First-principles data

We ran Boltzmann equation in r2SCAN on the lanthanum copper antimonide La₃Cu₃Sb₄ (I4̄3d) and found that its proportion of κL due to wave-like phonon tunnelling at 300 K (Boltzmann equation, r2SCAN) is 10.65 %, its ratio of maximum to minimum directional lattice thermal conductivity at 300 K from the Boltzmann transport equation with the r2SCAN functional is 1.00, its lowest directional κL at 300 K (r2SCAN, phonon BTE) is 2.65 W/m-K, its r2SCAN BTE mode-averaged phonon linewidth normalized by frequency at 300 K is 1.07 % and its lattice thermal conductivity (κxx + κyy + κzz)/3 at 300 K (r2SCAN, BTE) is 2.65 W/m-K. In the lab, it shows a thermal conductivity of 2.5 W/(m K) (300 K, less the electrons' part).